DFT results

When double perovskite cesium sodium indium chloride is calculated with HSEsol, the calculated band gap is 4.58 eV. Experimentally, it has an optical gap of 4.9 eV (powder, UV-vis absorption).